1. monoclinic ZrTaSnS₆ (space group Cm): rVV10 density of states within about 0.2 eV of the Fermi level 0.275 states/eV per atom
2. hexagonal Y₃RhPd₂Ga₃ (space group P6̄2m), fixed Sc₃RhPd₂Ga₃ cell: LDA density of states within about 0.2 eV of the Fermi level 0.607 states/eV per atom
3. tetragonal PtTi₄Al₅ (space group P4/m), under uniaxial strain of +1.2% in the [001] direction: vdW-DF-C09 density of states within about 0.2 eV of the Fermi level 0.598 states/eV per atom
4. rhombohedral Ge₆Si₃C (space group R3m), +2.4% (0001) biaxial strain: vdW-DF3-opt1 density of states within about 0.2 eV of the Fermi level 0.066 states/eV per atom
5. NpN (space group Fm-3m): r2SCAN density of states within about 0.2 eV of the Fermi level 0.754 states/eV per atom, mean Fermi velocity 2.563 10⁵ m/s, spin polarisation near the Fermi level 56.46 %, largest spin moment on one atom 3.090 μB; vs lab value: ordered moment = 1.4 μB (polycrystal, for Np)
6. orthorhombic CsHgZnSe₂ (space group Cmme): HSE06 density of states within about 0.2 eV of the Fermi level 0.565 states/eV per atom
7. tetragonal Cu₃AsTe₄ (space group I4̄2m): PBEsol density of states within about 0.2 eV of the Fermi level 0.373 states/eV per atom
8. orthorhombic Ti₃Sn (space group Cmcm): PBEsol density of states within about 0.2 eV of the Fermi level 0.953 states/eV per atom
9. ZrPt3 (space group I4/mmm), on the lattice of ZrAl3: LDA (VWN) density of states within about 0.2 eV of the Fermi level 0.506 states/eV per atom, mean Fermi velocity 4.423 10⁵ m/s
10. ZrTiPd2 (space group P4/mmm), -1.5% biaxial strain in the (001) plane, other dimensions held: HSE03 density of states within about 0.2 eV of the Fermi level 0.649 states/eV per atom, mean Fermi velocity 4.902 10⁵ m/s
11. tetragonal Pu₂Rh₂In (space group P4/mbm), +2.4% [100] uniaxial strain, lateral dimensions fixed: r2SCAN density of states within about 0.2 eV of the Fermi level 1.341 states/eV per atom, spin polarisation near the Fermi level 70.37 %, largest spin moment on one atom 4.968 μB
12. tetragonal BaVNiP₂ (space group I4̄m2), +2% (001) biaxial strain: HSE06 density of states within about 0.2 eV of the Fermi level 0.123 states/eV per atom, spin polarisation near the Fermi level 89.86 %, largest spin moment on one atom 1.714 μB